| Crystal | Space group | Method | Result | lab value |
|---|---|---|---|---|
| WMnI5 | C222_1 | r2SCAN+U+rVV10 | ρ 5.54 g/cm^3; E_hull (compound itself excluded from the hull) -4 meV/atom | - |
| CaCuP | P63/mmc | DFT-HSE06 | calculated band gap E_g 0.42 eV | CaCuP (hexagonal, planar Cu-P sheets, P63/mmc): band gap = 0.9 eV (film, optical transmission and reflection) |
| Cr2GeO5 | P-1 | DFT-r2SCAN | formation enthalpy -2.20 eV/atom | - |
| RuK2Rb2O4 | C2/m | DFT-r2SCAN | mean atomic volume 20.1 Å³/atom | - |